Task: estimate the TPSS result for intermetallic Fe<sub>2</sub>Co<sub>2</sub>PtNi (P4/mmm).
Answer: near-Fermi-level density of states (DOS, window half-width ≈ 0.2 eV) 0.809 states/eV per atom, spin polarization P close to the Fermi level -63.83 % and maximum local spin moment 2.795 μB

Q: What does GFN1-xTB (tight binding) give for ordered Sn<sub>0.5</sub>Ge<sub>0.5</sub> (P6<sub>3</sub>mc)?
A: The cell volume per atom is 28.3 Å3/atom.

Q: What does PBE give for hcp Pd (P63/mmc)?
A: The near-Fermi-level density of states (DOS, window half-width ≈ 0.2 eV) is 2.412 states/eV per atom and the Fermi-surface average of v<sub>F</sub> is 2.386 10⁵ m/s.

Q: What does PBEsol give for CsCl-type LiAg (Pm-3m) (+1% uniaxial strain along [110])?
A: The softest optical mode frequency at q = 0 (negative if unstable) is 334.9 cm⁻¹.

Task: estimate the HSE06@PBE result for CdI2-type HfS<sub>2</sub> (+1% biaxial strain in the (0001) plane).
Answer: theoretical bandgap 1.80 eV
In the lab, unstrained HfS2 (P-3m1) shows a band gap of 1.7 eV.

Task: estimate the PBEsol result for copper zinc oxide (CuZnO<sub>2</sub>) (P-6m2) (remark: doubtful).
Answer: total magnetic moment per atom 0.02 μB/atom

Task: estimate the LDA result for TlMnF3 (Pm-3m) (on the lattice of KMnF3).
Answer: theoretical bandgap 0.90 eV

Task: estimate the PET-OMAD-S (machine-learned potential) result for Pb2SSe (Pmm2).
Answer: cell volume per atom 27.1 Å3/atom

Q: What does PBEsol give for Al2SiGeO7 (Cm)?
A: The cell volume per atom is 10.5 Å3/atom.

Q: What does PET-OMat-S (machine-learned potential) give for indium gallium aluminum nitride (In<sub>2</sub>Ga<sub>2</sub>AlN<sub>5</sub>) (R3m)?
A: The bulk modulus B is 145 GPa.

Task: estimate the PET-OMat-S+D3(BJ) (machine-learned potential) result for YScN2 (I41/amd).
Answer: bulk modulus B 176 GPa

Task: estimate the PBEsol result for monoclinic NaOH (-2% biaxial strain in the (001) plane).
Answer: cell volume per atom 10.0 Å3/atom
Experiment gives unstrained NaOH (P21/m) a volume of 10.98 Å³/atom (diffraction).